Computed values

Formula & Space group & Case & Theory & Volume [Å³ per atom] & measured \\
\hline
Ag2CuSn & P3m1 & at 8 GPa & DFT (r2SCAN) & 16.8 & - \\
Ir1 Si2 Ti1 & Pmn2_1 & - & PET-OMat-S (machine-learned potential) & 15.2 & - \\
Al & Fm-3m & - & MEAM (force field) & 16.5 & volume 16.41 Å³/atom (diffraction) \\
InAlPSb & Pmm2 & - & DFT-PBE & 28.0 & - \\
Br1 Cl2 Cs1 Sn1 & P4/mmm & - & DFT-PBE & 37.4 & - \\
WMoN2 & P-6m2 & -2.4% biaxial strain in the (0001) plane & DFT-PBEsol & 9.6 & - \\
WMo3Se8 & Pmm2 & -0.75% biaxial strain in the (010) plane & r²SCAN+rVV10 & 20.5 & - \\
Ta2WPtSi4 & Pm & - & PET-OMat-S (machine-learned potential) & 15.1 & - \\
In2 La1 Lu1 O6 & R32 & - & MACE-MPA-0 (machine-learned potential) & 13.9 & - \\
ordered Ba0.5Sr0.5HfO3 & Pmm2 & - & MACE-MPA-0 (machine-learned potential) & 14.5 & - \\
Ge1 Ni1 Ru3 Si3 & Pm & - & SevenNet-l3i5 (machine-learned potential) & 13.7 & - \\
Se2 Sn1 Zn1 & R3m & - & rev-vdW-DF2 & 27.7 & - \\